{"compound": "chalcopyrite AgInSe2", "space_group": "I-42d", "method": "r²SCAN0", "atomic volume [Å³/atom]": 27.8, "observed": "volume 27.27 Å³/atom (diffraction)"}
{"compound": "Pr2Te4O11", "space_group": "C2/c", "method": "optB86b-vdW", "atomic volume [Å³/atom]": 15.4, "observed": "volume 15.30 Å³/atom (diffraction)"}
{"compound": "Na2CdGe2Se6", "space_group": "Cc", "method": "BLYP", "remark": "it relaxed far from the starting structure", "heat of formation [eV/atom]": -0.64}
{"compound": "B33 HfPt", "method": "LDA", "lattice parameter a [angstrom]": 3.326, "unit cell dimension b [angstrom]": 10.169, "c lattice constant [angstrom]": 4.233}
{"compound": "SbTeI", "space_group": "C2/m", "method": "HSE06, corrected for spin-orbit coupling", "calculated band-gap energy [eV]": 1.16, "observed": "SbTeI (phase not stated): optical gap 1.28 eV (in the basal plane, E perpendicular to c)"}
{"compound": "ErPdBi", "space_group": "F-43m", "method": "BEEF-vdW", "heat of formation [eV/atom]": -0.85}
{"compound": "Hg3Se2Br2", "space_group": "C2/m", "method": "r²SCAN0", "heat of formation [eV/atom]": -0.54}
{"compound": "H4B2O4", "space_group": "P21/c", "method": "B3LYP", "remark": "it relaxed far from the starting structure", "lattice parameter a [angstrom]": 14.751, "unit cell dimension b [angstrom]": 7.714, "c lattice constant [angstrom]": 13.317, "β angle [deg]": 148.63}